DFT results

Cr₃Si₄ in #139
functional: DFT (r2SCAN)
rigidity modulus: 168 GPa
E: 402 GPa

InSn3Te4 in P4/mmm, (110) surface
functional: r2SCAN+rVV10
surface energy σ: 0.33 J/m²

Sc2Mn3Si in P63/mmc, no spin
functional: DFT (r2SCAN)
rigidity modulus: 81.6 GPa
E: 211 GPa

ThRu3B2 in P6/mmm, (11-22) surface
functional: DFT (r2SCAN)
surface energy σ: 2.19 J/m²

GdCsSiS₄ in #19
functional: PBEsol ΔSCF, scaled to measurement
estimated energy of the first Ce³⁺ 4f–5d absorption band: 2.99 eV

ZnBe3Te4 in I-42m
functional: r2SCAN with spin-orbit coupling
r2SCAN k-linear spin-splitting coefficient at the CBM: 0.01 eV Å
Rashba contribution to the spin texture at the conduction band edge (r2SCAN): 0.00 %
valley splitting energy at the top of the valence band with the r2SCAN meta-GGA: 0.000 meV

Co₂CaB₂ in #139
functional: DFT (r2SCAN)
rigidity modulus: 85 GPa
E: 204 GPa

MgAuZn in Pnma
functional: r2SCAN+rVV10, with faces that a learned potential relaxed and DFT didn't
E_form of a 5 nm particle from MLFF-relaxed slabs not re-relaxed in DFT: -0.242 eV atom⁻¹

Ni₂SmSb₂ in #129
functional: DFT (r2SCAN)
volumetric mass density: 8.70 g/cm³
formation energy with respect to competing phases: 27 meV per atom
density of states at the Fermi level: 0.40 per eV per atom

Ta₂O₉Te₂ in #14
functional: hybrid DFT (HSE06)
ΔHf: -2.04 eV atom⁻¹

(110)-oriented Al₅Cu₂₄ surface in #217
functional: DFT (r2SCAN)
electron work function: 4.57 eV

(10-10)-oriented Pb₃Zr₅Si surface in #193
functional: DFT (r2SCAN)
remark: on (10−10), with the saddle 0.23 eV below the gas
activation barrier Ea for dissociative adsorption of H₂(g) calculated with the r2SCAN functional: 0 eV

FeCu₂O₄ in #74
functional: r2SCAN+U+rVV10
rigidity modulus: 66 GPa
E: 175 GPa

ilmenite-type TiZnO₃ in #148
functional: an optimally tuned hybrid with spin-orbit coupling
calculated electronic band gap: 5.08 eV
measured: band gap 3.06 eV

WNb₃Se₈ in #8
functional: r2SCAN+D4
volumetric mass density: 6.85 g/cm³
formation energy with respect to competing phases: 9 meV per atom
density of states at the Fermi level: 0.19 per eV per atom

InLiSiO₄ olivine
functional: DFT (r2SCAN)
surface oxygen vacancy formation energy: 4.53 eV

Zn₇Cd₈TaSi₁₆P₃₂ in #82
functional: r2SCANh
ΔHf: -0.31 eV atom⁻¹

W₈Al₁₅NiO₄₈ in #149
functional: hybrid DFT (HSE06)
ΔHf: -2.55 eV atom⁻¹

Zr₃Er₄O₁₂ in #2, Te replacing Zr (TeZr)
functional: the study of a defect in HSE06 (with r2SCAN's lattice and size correction)
remark: 4f levels left out
EC − ED (HSE06): 3.44 eV
EA − E_VBM of the defect (HSE06): 4.07 eV
depth of the deepest CTL from the closest band edge (HSE06 hybrid functional): 2.44 eV

GaTi₆C₄ in #59
functional: DFT (r2SCAN)
rigidity modulus: 137 GPa
E: 327 GPa

Pb₃SrS₄ in #65
functional: r2SCAN+rVV10
ε_static (point-charge screening): 117.4

Cu₂Ir₄B₃ in #38
functional: DFT (r2SCAN)
ΔHf: -0.21 eV atom⁻¹

(301)-oriented Ni₈Si surface in #139
functional: DFT (r2SCAN)
remark: on (301), next to Ni
activation barrier Ea for H₂O(ads) dissociation calculated with the r2SCAN functional: 0.96 eV
activation barrier Ea for dissociative adsorption of H₂O(g) calculated with the r2SCAN functional: 0.48 eV
dissociative chemisorption energy of H₂O with fragments on neighbouring sites at the r²SCAN level: -1.14 eV
r2SCAN saddle-point energy for H₂O dissociation: 0.483 eV

MnNiSm₂O₆ in #14
functional: DFT (r2SCAN)
volumetric mass density: 7.61 g/cm³
formation energy with respect to competing phases: -45 meV per atom

orthorhombic Cr₂B, spin polarisation off
functional: DFT (r2SCAN)
volumetric mass density: 6.88 g/cm³
atomisation energy per atom: 4.61 eV atom⁻¹
density of states at the Fermi level: 0.827 per eV per atom
measured: Cr2B (orthorhombic, Fddd): density 6.58 g/cm³ (theoretical density)

Ag2GeO3 in P212121
functional: hybrid DFT (HSE06)
calculated electronic band gap: 1.31 eV
measured: Ag2GeO3 (phase not stated): band gap 1.8 eV

Pd₂La₂O₅ in #84
functional: hybrid DFT (HSE06)
ΔHf: -2.28 eV atom⁻¹

Ta₂Mn₂Mg₂O₉ in #165, neutral vacancy on the O sublattice (VO), O-rich chemical potentials
functional: DFT (r2SCAN)
formation energy E_f: 6.39 eV

CoPS in P213
functional: r2SCAN+rVV10
magnetization M: 0.00 Bohr magnetons per atom

(121)-oriented Ca₂SiSe₄ surface in #62
functional: DFT (r2SCAN)
surface energy σ: 0.49 J/m²

zinc-blende GaAs in F-43m
functional: QSGW with the vertex
QP energy gap at the vertex-corrected QSGW level: 1.38 eV
vertex-corrected QSGW direct band gap: 1.38 eV
measured: band gap 1.43 eV (sphalerite, at Γ), band gap 1.42 eV (300 K)

HfN in #194, spin polarisation off
functional: DFT (r2SCAN)
mean atomic volume: 11.6 A^3/atom
measured: HfN (Fm-3m): volume 11.53 Å³/atom (diffraction)